Computed values

monoclinic C6H7N3OS (P2_1/c) by r2SCAN+D3(BJ)-ATM → average volume per atom 10.4 Å³ per atom [experiment: volume = 10.95 Å³/atom (293 K, diffraction)]
RuCuAl2 (P4/mmm) by LDA → average volume per atom 12.7 Å³ per atom
triclinic CdGe2O5 (P-1) by PBEsol → average volume per atom 11.3 Å³ per atom
orthorhombic intermetallic VIrCoNi (Pmmm) by MACE-MPA-0 (machine-learned potential) → average volume per atom 12.3 Å³ per atom
Mo3Au (Pm-3n) by MACE-MPA-0 (machine-learned potential) → average volume per atom 16.0 Å³ per atom
orthorhombic intermetallic ZrTa2Ti3Sn3 (Amm2) by optB88-vdW → average volume per atom 19.7 Å³ per atom
orthorhombic Hg6S2SeTe3 (Pmmm) by PET-OMAD-S (machine-learned potential) → average volume per atom 24.2 Å³ per atom
trigonal Ge2HgS2Te (P-3m1) by r2SCAN → average volume per atom 22.3 Å³ per atom
triclinic C12H12N2Te2 (P-1), pressurized to 1 GPa by r2SCAN+D3(BJ) → average volume per atom 10.5 Å³ per atom [experiment: C12H12N2Te2 (P-1) at ambient pressure: volume = 11.63 Å³/atom (93 K, diffraction)]
Cu6Ga2BiSb (P-6m2) by LDA → average volume per atom 15.9 Å³ per atom
tetragonal copper aluminum telluride CuAlTe2 (I-42d), under uniaxial strain of -2.25% in the [001] direction by PBEsol → average volume per atom 26.7 Å³ per atom
tetragonal intermetallic TiCo3Al2 (P4/mmm) by PBEsol → average volume per atom 11.8 Å³ per atom
tetragonal intermetallic Nb5Mn3 (P4/mmm) by PBEsol → average volume per atom 14.8 Å³ per atom
chalcopyrite BeCN2 (I-42d) by LDA → average volume per atom 6.0 Å³ per atom
Mo3MnSe8 (R-3m) by r2SCAN+rVV10 → average volume per atom 21.1 Å³ per atom
monoclinic C10H6O6 (C2/c), pressurized to 6 GPa by BEEF-vdW → average volume per atom 8.6 Å³ per atom [experiment: C10H6O6 (C2/c) at ambient pressure: volume = 10.47 Å³/atom (296 K, diffraction)]
HfW2TaC4 (C2/m) by MACE-MPA-0 (machine-learned potential) → average volume per atom 11.0 Å³ per atom
tetragonal manganese platinum nickel nitride MnPtNi2N (P4/mmm), all spins aligned parallel by LDA → average volume per atom 10.5 Å³ per atom
hexagonal zirconium tungsten nitride ZrWN2 (P-6) by PBEsol → average volume per atom 11.5 Å³ per atom
orthorhombic ordered Hg0.5Zn0.5Se0.5Te0.5 (Pmm2) by SevenNet-l3i5 (machine-learned potential) → average volume per atom 30.0 Å³ per atom
hexagonal tungsten sulfide WS2 (P-6m2) by r2SCAN+D3(BJ) → average volume per atom 19.6 Å³ per atom [experiment: WS2 (R3m): volume = 17.74 Å³/atom (diffraction)]
rhombohedral intermetallic PdAu (R-3m) by SevenNet-l3i5 (machine-learned potential) → average volume per atom 16.8 Å³ per atom
tetragonal magnesium copper zinc selenide MgCuZn2Se4 (I-42m), under uniaxial strain of +1% in the [100] direction by r2SCAN → average volume per atom 23.0 Å³ per atom
rhombohedral calcium magnesium selenide Ca4MgSe5 (R-3m) by r2SCAN → average volume per atom 25.0 Å³ per atom
orthorhombic tungsten molybdenum chromium carbide WMo2CrC4 (Imm2), 44% unlike-species pairs, Imm2 ordering by PBEsol → average volume per atom 9.7 Å³ per atom
orthorhombic HfZr2CoNi2Al3 (Amm2), under biaxial strain of +2% in the (001) plane by r2SCAN+SOC → average volume per atom 16.0 Å³ per atom
orthorhombic CaFeOTe (Cmcm) by r2SCAN → average volume per atom 20.5 Å³ per atom
LiNbN2 (R-3m) by LDA → average volume per atom 12.1 Å³ per atom
tetragonal intermetallic MoZn2Cu (I4/mmm) by r2SCAN → average volume per atom 13.8 Å³ per atom
γ-MgH2, under uniaxial strain of -0.8% in the [010] direction by TM → average volume per atom 9.5 Å³ per atom [experiment: unstrained MgH2 (P42/mnm): volume = 10.27 Å³/atom (diffraction)]
triclinic AlBrI2 (P-1), pressurized to 4 GPa by HSE06+D3 → average volume per atom 31.3 Å³ per atom
orthorhombic TiRuSb2O8 (Amm2) by r2SCAN → average volume per atom 12.6 Å³ per atom